{"compound": "orthorhombic Sr2Pd2Cd", "space_group": "Immm", "method": "r2SCAN", "volume [Å³/atom]": 25.5}
{"compound": "orthorhombic Y3HgS", "space_group": "Pnma", "method": "r²SCAN with the coupling to phonons", "r2SCAN Sommerfeld coefficient [mJ/(mol K²)]": 7.11}
{"compound": "monoclinic Pd6Ag3As", "space_group": "C2/m", "system": "spin-unpolarized", "method": "r2SCAN", "volume [Å³/atom]": 15.8}
{"compound": "tetragonal ZrNbSi", "space_group": "I4/mmm", "method": "r2SCAN", "enthalpy of formation [eV atom⁻¹]": -0.80}
{"compound": "tetragonal Pr2Zn7Al", "space_group": "P-4m2", "system": "gap: HSE06, wavelength: 365, period: 100, width: 30, height: 150", "method": "Meep, on PBEsol", "polarization extinction ratio (PER) of the wire grid at 365 nm [dB]": 33.4, "WGP transmittance at 365 nm [%]": 66}
{"compound": "rhombohedral CdSbP", "space_group": "R3m", "method": "rev-vdW-DF2", "net magnetization [μB/atom]": 0.00}
{"compound": "tetragonal Cu2BeSnTe4", "space_group": "I-42m", "system": "temperature: 300", "method": "r2SCAN", "four-phonon scattering fraction for heat-carrying modes at room temperature from the Boltzmann transport equation with r2SCAN [%]": 13.7, "phonon mean-free-path at a normalised accumulated thermal conductivity of 0.5 at room temperature (Peierls–Boltzmann equation, r²SCAN) [nm]": 236.7}
{"compound": "tetragonal TmCr4Al8", "space_group": "I4/mmm", "method": "r2SCAN", "spectral width of the hyperbolic region [eV]": 0.00, "CIELAB chroma": 5, "L* value": 76.7, "a* (+ red, − green)": 2, "b* component in CIE L*a*b* color space": -5, "plasma energy (minimum over polarisation directions) [eV]": 1.58}
{"compound": "orthorhombic InGaO2", "space_group": "Pbca", "method": "HSE06", "theoretical direct band gap [eV]": 1.39}
{"compound": "tetragonal HfTaN2", "space_group": "P4/mmm", "method": "r2SCAN", "mass density [g/cm^3]": 14.53, "E_hull (compound itself excluded from the hull) [meV atom⁻¹]": 218, "atomisation energy per atom [eV atom⁻¹]": 7.41, "density of states at the Fermi level [per eV per atom]": 0.38}
{"compound": "ZnAl4", "space_group": "R-3m", "method": "r2SCAN", "r2SCAN square-wire resistivity ρ (w = 8 nm, T = 300 K) [uOhm cm]": 9.5}
{"compound": "α-Bi2O3", "space_group": "P21/c", "method": "G0W0 from r²SCAN (with r²SCAN's spin-orbit coupling added)", "theoretical smallest direct gap from G0W0 with spin-orbit coupling [eV]": 3.41, "lowest direct bandgap relative to the fundamental bandgap (one-shot GW with spin-orbit interaction) [eV]": 0.14}
{"compound": "Ca2CuFeO3Se", "space_group": "P4/nmm", "method": "r2SCAN", "lowest zone-center optical phonon frequency [cm-1]": 29}
{"compound": "monoclinic Sc2Si2O7 (scandium disilicate)", "space_group": "P2_1/m", "measured": "Sc2Si2O7 (C2/m): volume 11.47 Å³/atom (diffraction)", "method": "r2SCAN", "volume [Å³/atom]": 11.2}
{"compound": "orthorhombic ScFe2Si2", "space_group": "Pbcm", "method": "r²SCAN+DMFT at 600 K with a fixed double counting, paramagnetic, with an assumed rate for phonons", "electrical resistivity at 600 K from dynamical mean-field theory [uOhm cm]": 648}
{"compound": "triclinic V4Mo2O13", "space_group": "P1", "method": "Meep, on r²SCAN+U with the gap of HSE06", "polarization extinction ratio (PER) of the wire grid at 365 nm [dB]": 4.9, "WGP transmittance at 365 nm [%]": 79}
{"compound": "tetragonal Mn3Si (trimanganese silicide)", "space_group": "I-4", "method": "r2SCAN", "shear modulus μ [GPa]": 69, "modulus of elasticity in tension [GPa]": 162}
{"compound": "ilmenite-type calcium stannate", "measured": "CaSnO3 (Pnma): thermal conductivity 0.03 W/(cm K) (ceramic, 337.4 K, sample density 5.08 g/cm3, water absorption 0.57%, longitudinal heat flow)", "method": "r2SCAN", "BTE-calculated LTC along the a axis at room temperature using r2SCAN [W/(m K)]": 13.82, "lattice thermal cond. κ_latt ∥ b (T = 300 K, r2SCAN, Boltzmann eq.) [W/(m K)]": 13.82, "c-axis lattice thermal conductivity at room temperature from the Boltzmann transport equation with r2SCAN [W/(m K)]": 9.51, "phonon mean-free-path at a normalised accumulated thermal conductivity of 0.5 at room temperature (Peierls–Boltzmann equation, r²SCAN) [nm]": 74.2, "Tr(κL)/3 of the isotopically pure material at room temperature (BTE, r2SCAN functional) [W/(m K)]": 12.58, "four-phonon scattering fraction for heat-carrying modes at room temperature from the Boltzmann transport equation with r2SCAN [%]": 3.1}
{"compound": "Hf3Te2", "space_group": "I4/mmm", "method": "rev-vdW-DF2", "enthalpy of formation [eV atom⁻¹]": -0.60}
{"compound": "rhombohedral Hf3MoC4", "space_group": "R-3m", "method": "r2SCAN", "enthalpy of formation [eV atom⁻¹]": -0.80}
{"compound": "tetragonal Fe4Pd5", "space_group": "I4/mmm", "method": "r²SCAN, from the optical spectrum", "plasma frequency of the conduction electrons [eV]": 5.71}
{"compound": "hexagonal LiCuGe", "space_group": "P-6m2", "method": "G0W0 from r²SCAN", "τe at 2 eV (G₀W₀) [fs]": 12.8, "G0W0 electron inelastic mean free path at 2 eV [nm]": 11.9, "G0W0 electron inelastic mean free path at 5 eV [nm]": 2.5, "G0W0 quasiparticle lifetime of holes 2 eV below the Fermi level [fs]": 9.0, "G0W0 hole inelastic mean free path at 2 eV [nm]": 5.0}
{"compound": "orthorhombic PbHgSe", "space_group": "Cmme", "system": "pH: 7", "method": "a Pourbaix diagram (r²SCAN+rVV10, with tabulated energies of ions and oxides)", "ΔG_pbx (pH 7, 1.23 V) [eV atom⁻¹]": 1.85, "fraction of non-O, non-H atoms dissolved or released as gas at pH 7 and 1.23 V [%]": 67, "volume of O-bearing solid corrosion products normalized to the volume of material consumed (pH 7, 1.23 V)": 0.5}
{"compound": "orthorhombic Ni8Ge2B3", "space_group": "Pmmn", "method": "r²SCAN+rVV10", "shear modulus μ [GPa]": 94, "modulus of elasticity in tension [GPa]": 249}
{"compound": "hexagonal Cs6TiS4", "space_group": "P6_3mc", "method": "r²SCAN+rVV10", "mass density [g/cm^3]": 3.88, "E_hull (compound itself excluded from the hull) [meV atom⁻¹]": 32, "atomisation energy per atom [eV atom⁻¹]": 3.32}
{"compound": "monoclinic FeO (iron(II) oxide)", "space_group": "C2/c", "measured": "FeO (cubic, Fm-3m): refractive index 2.32 (at 589 nm, 298 K)", "method": "HSE06, on the structure from r²SCAN+U, of the electrons alone, at long wavelengths", "Δn": 0.060, "optical refractive index": 2.213}
{"compound": "tetragonal LiBa2Ag3Bi4", "space_group": "P4mm", "method": "r2SCAN", "volume [Å³/atom]": 29.0}
{"compound": "monoclinic Ca2Ge3O8", "space_group": "C2/m", "system": "temperature: 300, mass of: Ge, mass: 47.9", "method": "Boltzmann equation in r²SCAN, with Ge's mass set to 47.9", "Tr(κph)/3 at room temperature from the phonon Boltzmann equation at the r2SCAN level, with one atomic species assigned a different mass [W/(m K)]": 7.90, "lattice thermal conductivity along the most conductive direction at room temperature (BTE, r2SCAN, atomic mass of one element changed) [W/(m K)]": 10.49, "lowest directional κL at room temperature (r2SCAN, phonon BTE, mass of one element altered) [W/(m K)]": 6.27, "κ_lat anisotropy ratio (max/min) at room temperature from the r2SCAN phonon BTE with mass substitution on a single element": 1.67, "orientationally averaged lattice thermal conductivity κl at room temperature with monoisotopic elements and mass substitution on one species (Peierls–Boltzmann equation, r2SCAN) [W/(m K)]": 7.96, "average phonon linewidth-to-frequency ratio at room temperature from the r2SCAN Boltzmann transport equation with the mass of one element modified [%]": 2.42}
{"compound": "rhombohedral Ac6IrO12", "space_group": "R-3", "method": "HSE06", "theoretical bandgap [eV]": 2.26}
{"compound": "monoclinic CaTiGeO5", "space_group": "C2/c", "method": "DD-RSH-CAM with spin-orbit coupling", "offset of the lowest direct gap above the band gap calculated with DD-RSH-CAM [eV]": 0.08}
{"compound": "rhombohedral CrF3 (chromium(III) fluoride)", "space_group": "R-3c", "method": "r²SCAN+U", "shear modulus μ [GPa]": 47, "modulus of elasticity in tension [GPa]": 105}
{"compound": "monoclinic Pb4Zr3TiO12 (PZT 75/25)", "space_group": "Pm", "method": "MPB, on r²SCAN with the gap of HSE06", "minimum pitch between two waveguides at 633 nm [nm]": 784}